compound; symmetry; functional; remark; result; experiment
AlGaInSb₃; P6₃mc, #186; r2SCAN; -; "Voigt–Reuss–Hill shear modulus 27.98 GPa; Young's modulus E in the Hill approximation 70.76 GPa; C11 91.46 GPa; C12 33.22 GPa; C13 22.83 GPa"; -
NbO₆Sc₂Sr; Pmc2₁, #26; MACE-MPA-0 (machine-learned potential); -; "Voigt–Reuss–Hill shear modulus 59.43 GPa; Young's modulus E in the Hill approximation 157.6 GPa; isotropic Poisson ratio (VRH) 0.326; longitudinal sound velocity vl (polycrystalline) 6.808 km s⁻¹; polycrystalline transverse sound velocity 3.460 km s⁻¹; Debye temperature from elastic constants 500.7 K"; -
ordered W₀.₅Mo₀.₅SSe; Pm, #6; MACE-MPA-0+D3(BJ) (machine-learned potential); -; "Voigt–Reuss–Hill shear modulus 39.26 GPa; Young's modulus E in the Hill approximation 98.05 GPa; isotropic Poisson ratio (VRH) 0.249"; -
Au₂BiO₄Sc; P-3m1, #164; MACE-MPA-0 (machine-learned potential); -; "Voigt–Reuss–Hill shear modulus 26.92 GPa; Young's modulus E in the Hill approximation 74.04 GPa; C11 121.7 GPa; C12 65.08 GPa; C13 83.65 GPa; C33 236.4 GPa"; -
sodium fluoride; P6₃/mmc, #194; LDA; -; "Voigt–Reuss–Hill shear modulus 14.04 GPa; Young's modulus E in the Hill approximation 38.41 GPa; E − E_rocksalt 68.42 meV per atom; isotropic Poisson ratio (VRH) 0.368"; "NaF (Fm-3m): shear modulus 31.4 GPa (298 K, ultrasonic pulse superposition); NaF (NaCl structure, Fm-3m): Young's modulus 76.99 GPa (polycrystal, 298 K, Voigt-Reuss-Hill average of single-crystal constants, from single-crystal elastic constants); NaF (cubic, Fm-3m): Poisson's ratio 0.24 (293 K, polycrystal average from single-crystal data)"
F₄LiSc; R-3m, #166; PET-MAD-S 1.6+D3(BJ) (machine-learned potential); -; "Voigt–Reuss–Hill shear modulus 33.88 GPa; Young's modulus E in the Hill approximation 87.78 GPa; C11 162.2 GPa; C12 58.10 GPa; C13 44.12 GPa; C33 76.76 GPa"; -
LaPt₄Si₄Y; Cmmm, #65; PET-OMAD-S (machine-learned potential); -; "Voigt–Reuss–Hill shear modulus 31.30 GPa; Young's modulus E in the Hill approximation 87.51 GPa; isotropic Poisson ratio (VRH) 0.398; longitudinal sound velocity vl (polycrystalline) 4.212 km s⁻¹; polycrystalline transverse sound velocity 1.735 km s⁻¹; Debye temperature from elastic constants 223.5 K"; -
iron platinum; Pm-3m, #221; EAM (force field); not the ground state; "Voigt–Reuss–Hill shear modulus 66.64 GPa; Young's modulus E in the Hill approximation 183.4 GPa; C11 291.3 GPa; C12 223.3 GPa; C44 104.3 GPa; isotropic Poisson ratio (VRH) 0.376"; FePt (P4/mmm): shear modulus 90.5 GPa (293 K, electromagnetic acoustic resonance), Young's modulus 237.2 GPa (293 K, electromagnetic acoustic resonance), Poisson's ratio 0.31 (293 K, electromagnetic acoustic resonance)
CuKMnN₂; P-4m2, #115; SevenNet-0 (machine-learned potential); -; "Voigt–Reuss–Hill shear modulus 17.15 GPa; Young's modulus E in the Hill approximation 47.29 GPa; C11 142.1 GPa; C12 52.72 GPa; C13 30.17 GPa; C33 93.52 GPa"; -
AlN₇Sc₄Y₂; R3m, #160; PET-OMat-S (machine-learned potential); -; "Voigt–Reuss–Hill shear modulus 122.7 GPa; Young's modulus E in the Hill approximation 300.9 GPa; C11 351.9 GPa; C12 112.2 GPa; C13 82.36 GPa; C33 390.5 GPa"; -
Al₃GaN₆Sc₂; Cm, #8; MACE-MPA-0+D3(BJ) (machine-learned potential); -; "Voigt–Reuss–Hill shear modulus 71.84 GPa; Young's modulus E in the Hill approximation 188.2 GPa; isotropic Poisson ratio (VRH) 0.310; longitudinal sound velocity vl (polycrystalline) 8.248 km s⁻¹; polycrystalline transverse sound velocity 4.330 km s⁻¹; Debye temperature from elastic constants 634.7 K"; -
HfSiC2; P3m1; PET-OMat-S (machine-learned potential); -; "Voigt–Reuss–Hill shear modulus 50.66 GPa; Young's modulus E in the Hill approximation 137.7 GPa; C11 286.7 GPa; C12 91.89 GPa; C13 93.79 GPa; C33 342.7 GPa"; -
Ga₃P₂Sb; P3m1, #156; LDA; -; "Voigt–Reuss–Hill shear modulus 42.07 GPa; Young's modulus E in the Hill approximation 106.0 GPa; C11 132.7 GPa; C12 49.49 GPa; C13 35.85 GPa; C33 153.7 GPa"; -
YSc2InN4; P4/mmm; PBE; -; "Voigt–Reuss–Hill shear modulus 120.5 GPa; Young's modulus E in the Hill approximation 293.3 GPa; C11 314.8 GPa; C12 101.7 GPa; C13 102.9 GPa; C33 310.4 GPa"; -
LuScB2S6; R-3; PET-OMat-S+D3(BJ) (machine-learned potential); -; "Voigt–Reuss–Hill shear modulus 30.01 GPa; Young's modulus E in the Hill approximation 79.44 GPa; C11 136.2 GPa; C12 66.42 GPa; C13 55.80 GPa; C33 79.46 GPa"; -
wurtzite tin carbide; -; PET-OMat-S (machine-learned potential); -; "Voigt–Reuss–Hill shear modulus 90.70 GPa; Young's modulus E in the Hill approximation 217.4 GPa; C11 246.6 GPa; C12 58.60 GPa; C13 48.71 GPa; C33 276.2 GPa"; -